How well do first-principles methods describe Ba2CaMgAl2F14 (C2/c)?

Volume
- calculated, r²SCAN+rVV10: 12.64 Å³/atom
- calculated, r2SCAN meta-GGA: 12.85 Å³/atom
- lab: 12.85 Å³/atom (diffraction)

Density
- calculated, r²SCAN+rVV10: 4.33 g/cm³
- calculated, r2SCAN meta-GGA: 4.26 g/cm³
- lab: 4.18 g/cm³ (usovite, measured specific gravity)
- lab: 4.26 g/cm³ (usovite, calculated from X-ray cell)